Simulation summary

Compound & Symmetry & lab value & Method & QP energy gap at the vertex-corrected QSGW level [eV] & Minimum direct band gap from QSGW with vertex corrections [eV] \\
\hline
beta-TaON & - & band gap = 2.4 eV (powder, diffuse reflectance), smallest direct gap = 2.67 eV (powder, optical) & QSGW with the vertex & 3.49 & 3.74 \\
monoclinic Na3SbO4 & P2/c & - & QSGW with the vertex & 6.21 & 6.21 \\
tetragonal ordered Mg0.5Hg0.5Te & I-42d & - & QSGW with the vertex & 1.94 & 1.94 \\
FeSi-type RuGe & - & band gap = 0.15 eV (B20 cubic, ceramic, electrical resistivity) & QSGW with the vertex & 0.24 & 0.37 \\
monoclinic Cu2TiSe3 & C2/m & - & QSGW with the vertex & 0.76 & 0.99 \\
rhombohedral SbSiTe3 & R-3 & band gap = 0.6 eV (powder, optical absorption edge) & QSGW with the vertex & 1.20 & 1.37 \\
rhombohedral ZnAlSbTe & R3m & - & QSGW with the vertex & 2.36 & 2.36 \\
tetragonal Al2SiTe & I-42d & - & QSGW with the vertex & 1.83 & 1.83 \\